orthorhombic LaScNi2Al4 (space group Amm2) | r²SCAN-L | computed VBM–CBM gap 0.00 eV
orthorhombic Ta2FeCoNi4 (space group Cmmm) | rMS-RPBEl | computed VBM–CBM gap 0.00 eV
rhombohedral YNiSi2 (space group R-3m) | OFR2 | formation energy -0.79 eV/atom
orthorhombic Ni2Al (space group Cmc2_1) | r2SCAN meta-GGA | lowest zone-centre optic mode frequency (negative when imaginary) 79.71 cm^-1
tetragonal Bi2Se3 (space group P-42_1c) | DD-r²SCANH | computed lowest direct bandgap 1.470 eV [measured: Bi2Se3 (rhombohedral alpha, R-3m): band gap 0.35 eV]
tetragonal Be2GeSiP4 (space group I-4) | LAK (remark: doubtful: it includes the strain energy of another functional's geometry) | formation energy -0.38 eV/atom
orthorhombic NbMoGe2Si2 (space group Amm2) | DFT-LDA | average DOS within approximately ±0.2 eV of the Fermi level 0.308 states/eV per atom
tetragonal ordered Ta0.5Nb2.5Si (space group P-4m2) | r2SCAN meta-GGA | formation energy -0.39 eV/atom
orthorhombic LaTaO4 (space group Cmc2_1) | HSEsol | computed VBM–CBM gap 4.97 eV
orthorhombic BaPb2S3 (space group Immm) | r²SCANh | computed lowest direct bandgap 2.421 eV
tetragonal YAuP2 (space group I-4m2) | SevenNet-0 (machine-learned potential) (remark: without LO-TO splitting) | highest optical phonon frequency at Γ 388 cm^-1
trigonal Sn2MoS2Se4 (space group P-3m1) | HSE06 hybrid DFT (remark: doubtful: it includes the strain energy of another functional's geometry) | formation energy -0.37 eV/atom
monoclinic ordered Ga0.75Al0.25Sb (space group Cm) | r2SCAN meta-GGA (remark: without LO-TO splitting) | highest optical phonon frequency at Γ 329 cm^-1
AgCuIn2Se4 (space group I-4), +4.5% shear strain between [001] and [100] | optPBE-vdW | E(ε) − E(0) 3.688 meV/atom | τ 0.962 GPa
Li3Zn (space group I4/mmm), on the lattice of Pd3Zn | DFT-LDA | average DOS within approximately ±0.2 eV of the Fermi level 0.360 states/eV per atom | average Fermi velocity 8.504 10⁵ m/s
NiAs-type AlAs (space group P6_3/mmc) | r²SCAN-L | computed VBM–CBM gap 0.00 eV [measured: AlAs (zincblende, F-43m): band gap 2.15 eV (300 K, indirect, excitonic gap, photoluminescence)]
trigonal Ca3Mg2Cu2As4 (space group P-3m1) | PET-OMat-S+D3(BJ) (machine-learned potential) (remark: without LO-TO splitting) | highest optical phonon frequency at Γ 309 cm^-1
orthorhombic Ca3SeSiC2 (space group Cmmm) | optB86b-vdW | cell volume per atom 24.8 Å³ per atom
trigonal Ga6Se5S (space group P3m1) | HISS | computed VBM–CBM gap 2.22 eV
tetragonal SrCuIrGe2 (space group I-4m2) | DFT (PBEsol) | formation energy -0.45 eV/atom
orthorhombic BiNbO4 (space group Cmc2_1) | HSE06 hybrid DFT | cell parameter a 3.891 angstrom | lattice constant b 15.17 angstrom | cell length c 5.681 angstrom | volumetric mass density 7.248 g/cm³ | ⟨d_NN⟩ 1.997 angstrom | average distance d_avg from Bi to the 7 nearest atoms 2.459 angstrom [measured: BiNbO4 (phase not stated): density 7.297 g/cm³ (from XRD lattice parameters)]
tetragonal zircon BiVO4 (space group I4_1/amd), +1.5% (001) biaxial strain | PET-OMAD-S (machine-learned potential) | lowest zone-centre optic mode frequency (negative when imaginary) 69.30 cm^-1
rhombohedral Ba2PCl (space group R-3m) | DFT (PBEsol) | formation energy -1.71 eV/atom
trigonal RbPbSbCl6 (space group P312) | r2SCAN meta-GGA | orientationally averaged effective hole mass (harmonic average) 3.175 m_e